B3LYP predicts that CsLa2NaTe4 (#10) (remark: without LO-TO splitting) has a highest phonon wavenumber at q = 0 (without LO–TO splitting) of 143 cm^-1.
PET-OMAD-S (machine-learned potential) predicts that SrGeNb2O8 (C2/m) (-3% biaxial strain in the (001) plane, other dimensions held) (remark: without LO-TO splitting) has a highest phonon wavenumber at q = 0 (without LO–TO splitting) of 897 cm^-1.
PET-MAD-S 1.6 (machine-learned potential) gives GaMoN2 (#156) (remark: without LO-TO splitting) a highest phonon wavenumber at q = 0 (without LO–TO splitting) of 753 cm^-1.
r2SCAN meta-GGA gives PtMo2Ti3 (#123) (remark: without LO-TO splitting) a highest phonon wavenumber at q = 0 (without LO–TO splitting) of 300 cm^-1.
MACE-MPA-0 (machine-learned potential) predicts that Cr4N (Cmmm) (remark: without LO-TO splitting) has a highest phonon wavenumber at q = 0 (without LO–TO splitting) of 617 cm^-1.
DFT (PBEsol) gives Al3Pt2Pd (#123) (remark: without LO-TO splitting) a highest phonon wavenumber at q = 0 (without LO–TO splitting) of 331 cm^-1.
r2SCAN meta-GGA predicts that WFr2OCl5 (#107) (+1% biaxial strain in the (001) plane) (remark: without LO-TO splitting) has a highest phonon wavenumber at q = 0 (without LO–TO splitting) of 972 cm^-1.
MACE-MPA-0 (machine-learned potential) gives Cu3Nb4 (#191) (remark: without LO-TO splitting) a highest phonon wavenumber at q = 0 (without LO–TO splitting) of 256 cm^-1.
PET-OMat-S (machine-learned potential) predicts that Ba2Sr2Ag (P4/mmm) (remark: without LO-TO splitting) has a highest phonon wavenumber at q = 0 (without LO–TO splitting) of 128 cm^-1.
r2SCAN+D4 predicts that InSe (#58) (remark: without LO-TO splitting) has a highest phonon wavenumber at q = 0 (without LO–TO splitting) of 236 cm^-1. In the lab, InSe (gamma (layered), R3m) shows a highest zone-centre phonon of 227 cm⁻¹ (Raman).
rVV10 gives Sr2TeI2 (#164) (remark: without LO-TO splitting) a highest phonon wavenumber at q = 0 (without LO–TO splitting) of 149 cm^-1.
r2SCAN+D3(BJ) gives AsSbOS2 (#129) (remark: without LO-TO splitting) a highest phonon wavenumber at q = 0 (without LO–TO splitting) of 491 cm^-1.
r2SCAN meta-GGA predicts that GaInCdSe2Te2 (#5) (at 3 GPa) (remark: without LO-TO splitting) has a highest phonon wavenumber at q = 0 (without LO–TO splitting) of 248 cm^-1.
r2SCAN meta-GGA gives AgLaOSe (#129) (+2% uniaxial strain along [001], other dimensions held) (remark: without LO-TO splitting) a highest phonon wavenumber at q = 0 (without LO–TO splitting) of 435 cm^-1.
r2SCAN meta-GGA gives Y3MgO (#221) (remark: without LO-TO splitting) a highest phonon wavenumber at q = 0 (without LO–TO splitting) of 355 cm^-1.
r2SCAN+D3(BJ) gives SnHfS4 (#156) (+1.5% uniaxial strain along [1-100]) (remark: without LO-TO splitting) a highest phonon wavenumber at q = 0 (without LO–TO splitting) of 356 cm^-1.
PET-OMAD-S (machine-learned potential) gives TlPt2Hf2Sb (#122) (remark: without LO-TO splitting) a highest phonon wavenumber at q = 0 (without LO–TO splitting) of 191 cm^-1.
DFT (PBEsol) gives CoLaBaO4 (#107) (remark: without LO-TO splitting) a highest phonon wavenumber at q = 0 (without LO–TO splitting) of 603 cm^-1.
optB88-vdW gives PbGe8Si3 (#156) (remark: without LO-TO splitting) a highest phonon wavenumber at q = 0 (without LO–TO splitting) of 369 cm^-1.
r2SCAN+D3(BJ) gives ScSbO4 (#14) (remark: without LO-TO splitting) a highest phonon wavenumber at q = 0 (without LO–TO splitting) of 786 cm^-1.
PET-OMat-S (machine-learned potential) gives ordered In0.2Al0.8P (#160) (remark: without LO-TO splitting) a highest phonon wavenumber at q = 0 (without LO–TO splitting) of 462 cm^-1.
DFT (PBEsol) predicts that GaNiAu2 (#123) (remark: without LO-TO splitting) has a highest phonon wavenumber at q = 0 (without LO–TO splitting) of 201 cm^-1.
r2SCAN+D3(BJ)-ATM predicts that InAl4P3Se3 (#25) (remark: without LO-TO splitting) has a highest phonon wavenumber at q = 0 (without LO–TO splitting) of 463 cm^-1.
rVV10 gives PbO (#186) (remark: without LO-TO splitting) a highest phonon wavenumber at q = 0 (without LO–TO splitting) of 445 cm^-1.
GAM predicts that Mg3BeTeS3 (#160) (remark: without LO-TO splitting) has a highest phonon wavenumber at q = 0 (without LO–TO splitting) of 465 cm^-1.
r2SCAN meta-GGA gives ordered PtTa0.75Nb0.25 (#139) (remark: without LO-TO splitting) a highest phonon wavenumber at q = 0 (without LO–TO splitting) of 233 cm^-1.
DFT-LDA predicts that Sn2TiO6 (#162) (on the lattice of ZrSn2O6) (remark: without LO-TO splitting) has a highest phonon wavenumber at q = 0 (without LO–TO splitting) of 636 cm^-1.
DFT (PBEsol) predicts that PbCuAg2Te4 (#121) (remark: without LO-TO splitting) has a highest phonon wavenumber at q = 0 (without LO–TO splitting) of 189 cm^-1.
r2SCAN meta-GGA gives Nb2Sr2S7 (#36) (remark: without LO-TO splitting) a highest phonon wavenumber at q = 0 (without LO–TO splitting) of 475 cm^-1.
r2SCAN meta-GGA gives Hg2Cu4SiGeS8 (#6) (remark: without LO-TO splitting) a highest phonon wavenumber at q = 0 (without LO–TO splitting) of 501 cm^-1.
DFT (PBEsol) gives NaMg4Sb3 (R-3m) (remark: without LO-TO splitting) a highest phonon wavenumber at q = 0 (without LO–TO splitting) of 300 cm^-1.
r2SCAN+D3(BJ)-ATM predicts that tetragonal BaO2 (#139) (+1.5% uniaxial strain along [001]) (remark: without LO-TO splitting) has a highest phonon wavenumber at q = 0 (without LO–TO splitting) of 900 cm^-1. When unstrained BaO2 (I4/mmm) is measured, the highest zone-centre phonon is 843 cm⁻¹ (powder, Raman).